formula & symmetry & method & volume [Å^3/atom] & observed \\
\hline
BiHfNb$_{2}$ & P4$_{2}$/mmc & r2SCAN+rVV10 & 20.0 & - \\
Cu$_{3}$Na$_{3}$S$_{2}$Se & Cmcm & r2SCAN+rVV10 & 18.1 & - \\
CaGeK$_{5}$O$_{8}$P & P2$_{1}$ & DFT-HSE06 & 16.9 & - \\
AlN & F-43m & DFT-r2SCAN & 10.4 & AlN (P63mc): volume 10.43 Å³/atom (diffraction) \\
AlB$_{2}$Co$_{2}$ & I4/mmm & DFT-r2SCAN & 9.1 & - \\
AsCs$_{2}$LiO$_{3}$ & P2$_{1}$/m & DFT-HSE06 & 22.6 & - \\
Li12Al3Si4 & I-43d & DFT-PBEsol & 14.9 & volume 15.76 Å³/atom (diffraction) \\
Li2PdH4 & Cmce & DFT-r2SCAN & 8.7 & - \\
BeO & P6$_{3}$mc & DFT-r2SCAN & 6.8 & BeO (P42/mnm): volume 6.97 Å³/atom (diffraction) \\
O$_{8}$Pt$_{3}$Zn$_{2}$ & C2/m & DFT-r2SCAN & 11.6 & - \\
Sr3Pt3As2 & R-3m & DFT-HSE06 & 22.8 & - \\
NbO$_{7}$V$_{2}$ & Pa-3 & DFT-r2SCAN & 16.7 & - \\
chalcopyrite MgSiN2 & I-42d & DFT-r2SCAN & 10.6 & - \\
PSi & P4$_{2}$/m & DFT-r2SCAN & 24.4 & PSi (Cmc21): volume 20.64 Å³/atom (293 K, diffraction) \\
CuKTe & P6$_{3}$/mmc & r2SCAN+rVV10 & 27.9 & volume 28.57 Å³/atom (diffraction) \\
GeScTe$_{3}$ & R-3 & r2SCAN+rVV10 & 31.1 & - \\
Be$_{26}$O$_{27}$Zn & F-43m & DFT-r2SCAN & 7.0 & - \\
RhScSi & Pnma & DFT-PBEsol & 15.6 & - \\
K$_{5}$Li$_{2}$Te$_{2}$ & P4/nmm & DFT-r2SCAN & 45.1 & - \\
F$_{8}$InNb$_{4}$O$_{8}$Tl$_{3}$ & P1 & r2SCAN+rVV10 & 15.4 & - \\
Pt$_{16}$S$_{15}$Sn$_{16}$ & P1 & DFT-r2SCAN & 19.8 & - \\
AgAsP$_{2}$Si$_{2}$ & Imm2 & DFT-r2SCAN & 20.1 & - \\
NbW3 & Fm-3m & DFT-r2SCAN & 16.3 & - \\
AlTi$_{2}$W & P4/mmm & DFT-r2SCAN & 16.1 & - \\
TiNbRu2 & Pm-3m & DFT-r2SCAN & 15.1 & - \\
Ba$_{4}$FGe$_{4}$H$_{5}$Pd$_{2}$Rh$_{2}$Sr & Imm2 & DFT-r2SCAN & 20.3 & - \\
Cu$_{2}$O$_{7}$V$_{2}$ & Pnma & r2SCAN+U & 14.3 & Cu2O7V2 (Fdd2): volume 12.71 Å³/atom (diffraction) \\
Be$_{2}$Co & P-62m & DFT-r2SCAN & 8.9 & - \\
Al$_{4}$BiInSb$_{4}$ & P3m1 & r2SCANh & 30.9 & - \\
CoTiTe & F-43m & DFT-r2SCAN & 17.0 & - \\
Na3Cu9Hf4Ti2O18 & C2 & DFT-r2SCAN & 12.9 & - \\
B$_{5}$Sc$_{3}$Si & P-3m1 & r2SCAN+rVV10 & 11.3 & - \\